Formula	Space group	expt.	Method	Remark	Result
Yb2PdCu2Zn4	C2/m	-	r2SCAN meta-GGA	-	net magnetization 0.00 μ_B/atom
sodium iodide (NaI)	P6_3/mmc	NaI (Fm-3m): density = 3.67 g/cm³ (undoped), cohesive energy = 121 kcal/mol, or 2.62 eV per atom (heat of vaporization)	r2SCAN+rVV10	-	calculated density 3.80 g/cm3; decomposition energy ΔEd (compound minus competing phases) 13 meV/atom; E_coh per atom 2.75 eV per atom
ZrTl	P4/mmm	-	r2SCAN meta-GGA	-	electrical resistivity due to phonon scattering at room temperature along the least resistive direction 11.56 uOhm cm; ρ_max/ρ_min over crystal directions 2.57; Ziman resistivity ρe-ph at T = 77 K (r²SCAN) 2.63 uOhm cm; phonon-limited temperature coefficient of resistivity α (r2SCAN, 300 K) 0.35 % per K; Drude relaxation time at room temperature (r2SCAN) 11.6 fs; ħω_p (r²SCAN) 5.40 eV
ordered Mg0.5Cd0.5F2	Cmc2_1	-	r2SCAN meta-GGA	without LO-TO splitting	highest-frequency Γ mode without LO–TO splitting 612 cm-1
SrB2S4	R-3	volume = 21.93 Å³/atom (diffraction)	r2SCAN meta-GGA	-	mean atomic volume 22.6 Å³ per atom
double perovskite Ba2ScSbO6	-	Ba2ScSbO6 (tetragonal): density = 6.54 g/cm³	r2SCAN meta-GGA	-	calculated density 6.42 g/cm3; decomposition energy ΔEd (compound minus competing phases) -126 meV/atom; E_coh per atom 5.72 eV per atom
NaBiTi2O6	R32	-	HSE06 hybrid DFT	-	E_f -2.45 eV per atom
Zr2HCl2	C2/m	-	r2SCAN meta-GGA	-	current spin polarization P (majority minus minority) 0.0 %; minimum directional plasma frequency 0.49 eV; maximum plasma frequency (r2SCAN) 4.30 eV; ρλ product 26.4 10⁻¹⁶ Ω m²; resistivity times electron mean free path along the axis where the product is smallest 14.0 10⁻¹⁶ Ω m²; product of bulk resistivity and mean free path along the least favourable axis 666.8 10⁻¹⁶ Ω m²
ordered Zr0.5Ti0.5O2	Pc	Zr0.5Ti0.5O2 (orthorhombic, Pbcn): density = 5.15 g/cm³ (theoretical density from unit cell)	r2SCAN meta-GGA	-	calculated density 5.23 g/cm3; decomposition energy ΔEd (compound minus competing phases) 8 meV/atom; E_coh per atom 7.15 eV per atom
ordered W0.5Mo0.5Te2	P-6m2	-	DD-r2SCANH with spin-orbit coupling	-	DD-r2SCANH minimum direct gap minus fundamental gap 0.31 eV
Sr3TlAs3	Cm	-	r2SCAN meta-GGA	-	E_f -1.03 eV per atom
Li2NiSb	F-43m	-	r2SCAN meta-GGA	-	imaginary part of the interband dielectric function averaged over 800–2500 nm 4.6; ⟨σ_abs⟩/V over the 700–1350 nm band for a small sphere in H₂O 16.7 μm² per μm³; ⟨σ_abs⟩/V over the 400–700 nm band for a small sphere in H₂O 13.8 μm² per μm³